Calculated properties

According to WC, Fe₃Mn₆GeSi₂ (space group P3̄m1) (-0.75% biaxial strain in the (0001) plane) has a theoretical band gap of 0.00 eV.

At the rev-vdW-DF2 level, Ti2S3Se (space group P3m1) (+1.5% biaxial strain in the (0001) plane, other dimensions held) (remark: doubtful) shows a density of states within about 0.2 eV of the Fermi level of 0.185 states/eV per atom.

According to AM05, SnGe (space group P3m1) (+2.4% biaxial strain in the (0001) plane) has a density of states within about 0.2 eV of the Fermi level of 0.086 states/eV per atom.

At the LDA level, Hf₂SnSiO₈ (space group I4̄m2) (+1% biaxial strain in the (001) plane) shows an energy relative to the unstrained cell of 2.503 meV/atom and a mean in-plane stress, positive in tension of 3.721 GPa.

At the r2SCAN level, RuIrO₄ (space group Cmmm) (-2.4% biaxial strain in the (010) plane) shows a strain normal to the (010) plane of 1.275 %.

According to LDA, W₄Mo (space group R3̄m) has a density of states within about 0.2 eV of the Fermi level of 0.512 states/eV per atom.

According to LDA, ScIn₃N₄ (space group Pm3̄m) (+2.4% uniaxial strain along [111]) has an energy relative to the unstrained cell of 6.973 meV/atom and a uniaxial stress, positive in tension of 7.770 GPa.

At the PBEsol level, a sheet of ZrPI (+2% biaxial strain in its plane) (remark: doubtful) shows an ionization potential of 6.54 eV.

According to r2SCAN, PdNi₃SiGe₃ (space group Pm) (remark: doubtful: it includes the strain energy of another functional's geometry) has a formation energy of -0.32 eV per atom.

At the PET-MAD-S 1.6 (machine-learned potential) level, MgZnSe₂ (space group P4̄m2) (+1% biaxial strain in the (100) plane) shows a volume of 24.8 Å³ per atom.

According to PBE, PbAl₂TiO₆ (space group I4̄2m) (at 5 GPa) has a change in volume of -3.025 %.

According to PBE+U, KMn3TaO9 (space group Pmn21) has a lattice constant a of 3.849 Å, a lattice constant b of 6.253 Å and a lattice constant c of 14.70 Å.

At the HSE06 level, moissanite-6H (silicon carbide) (-1.6% biaxial strain in the (0001) plane) shows a theoretical band gap of 2.88 eV. Measurements on unstrained SiC (6H, P63mc) find a band gap of 2.86 eV (300 K).

At the r2SCAN+rVV10 level, zinc silicon nitride (ZnSiN₂) (space group P6̄m2) shows a density of states within about 0.2 eV of the Fermi level of 0.391 states/eV per atom and a mean Fermi velocity of 3.612 10⁵ m/s.

According to PET-OMat-S (machine-learned potential), Mo₃Co₂Ni (space group Cmmm) (remark: without LO-TO splitting) has a highest zone-center phonon frequency of 237 cm⁻¹.

According to r2SCAN, pyrochlore AgTaO3 (space group Fd-3m) (-2.4% biaxial strain in the (110) plane) has a volume of 13.8 Å³ per atom. Experiment gives unstrained AgTaO3 (R3c) a volume of 12.10 Å³/atom (diffraction).

According to PBEsol, In6GaN7 (space group R3m) has a volume of 14.9 Å³ per atom.

According to PBE+D3(BJ), wurtzite CdSe (space group P63mc) has a lowest optical phonon at the zone centre (negative if imaginary) of 27.93 cm⁻¹.

According to PBEsol, L12 MgAg₃ (+1.5% biaxial strain in the (001) plane) has a volume of 17.1 Å³ per atom. In experiments on unstrained MgAg3 (Pm-3m), the volume is 17.34 Å³/atom (diffraction).

According to PET-OMat-S (machine-learned potential), Ta6AgAl (space group Pm-3) (-0.75% biaxial strain in the (001) plane) has an energy relative to the unstrained cell of 2.234 meV/atom and a mean in-plane stress, positive in tension of -2.684 GPa.

According to r2SCAN+rVV10, BaSnHf2O6 (space group Pmm2) (remark: doubtful) has a hole mass (harmonic mean over directions) of 2.058 m_e.

At the TPSS level, GeSi₃O₈ (space group Cmmm) (+1.6% biaxial strain in the (001) plane) shows a mean electron effective mass of 0.39 electron masses.

At the PET-MAD-S 1.6 (machine-learned potential) level, Hf₃NbO₈ (space group P4̄m2) (+1.6% biaxial strain in the (110) plane) shows a volume of 11.2 Å³ per atom.

According to PET-OMat-S (machine-learned potential), TbYNi₄ (space group F4̄3m) (+2% biaxial strain in the (001) plane) has a volume of 15.6 Å³ per atom.